First-principles data

PET-OMat-S (machine-learned potential) gives Zn6S5Te (space group Cm) (+2% uniaxial strain along [010]) (remark: without LO-TO splitting) a maximum zone-center phonon frequency (no LO-TO splitting) of 318 cm⁻¹.
PET-MAD-S 1.6 (machine-learned potential) gives CuMgAs (space group P63mc) (remark: without LO-TO splitting) a maximum zone-center phonon frequency (no LO-TO splitting) of 320 cm⁻¹.
PET-OMAD-S (machine-learned potential) gives PtMoNb2 (space group Fm-3m, cubic) (remark: without LO-TO splitting) a maximum zone-center phonon frequency (no LO-TO splitting) of 202 cm⁻¹.
HSE06 predicts that LiRhSe2 (space group R-3m) (remark: without LO-TO splitting) has a maximum zone-center phonon frequency (no LO-TO splitting) of 243 cm⁻¹.
PBEsol gives GaAlO2 (space group R-3m) (+2.4% uniaxial strain along [1-100]) (remark: without LO-TO splitting) a maximum zone-center phonon frequency (no LO-TO splitting) of 689 cm⁻¹.
r2SCAN gives Te2SeSO8 (space group Cm, monoclinic) (+1% biaxial strain in the (010) plane) (remark: without LO-TO splitting) a maximum zone-center phonon frequency (no LO-TO splitting) of 970 cm⁻¹.
LDA predicts that Al2Ni3Ca (space group P6/mmm, hexagonal) (at 4 GPa) (remark: without LO-TO splitting) has a maximum zone-center phonon frequency (no LO-TO splitting) of 427 cm⁻¹.
HSE12 predicts that Cu2PbSrAs2 (space group P-3m1, trigonal) (remark: without LO-TO splitting) has a maximum zone-center phonon frequency (no LO-TO splitting) of 191 cm⁻¹.
HSE06+D3(BJ) predicts that Sn2VS6 (space group R-3, rhombohedral) (remark: without LO-TO splitting) has a maximum zone-center phonon frequency (no LO-TO splitting) of 343 cm⁻¹.
MACE-MPA-0 (machine-learned potential) predicts that NbV (space group Fd-3m, cubic) (remark: without LO-TO splitting) has a maximum zone-center phonon frequency (no LO-TO splitting) of 214 cm⁻¹.
HSE06 predicts that K2GeSnBi2 (space group P3m1, trigonal) (remark: without LO-TO splitting) has a maximum zone-center phonon frequency (no LO-TO splitting) of 188 cm⁻¹.
LDA predicts that ZnO (zinc monoxide) (+1.2% biaxial strain in the (10-10) plane) (remark: without LO-TO splitting) has a maximum zone-center phonon frequency (no LO-TO splitting) of 544 cm⁻¹. Measurements on ZnO (P63mc) find a highest zone-centre phonon of 552 cm⁻¹ (the silent B1 mode, at 10 K, by inelastic neutron scattering, on a single crystal).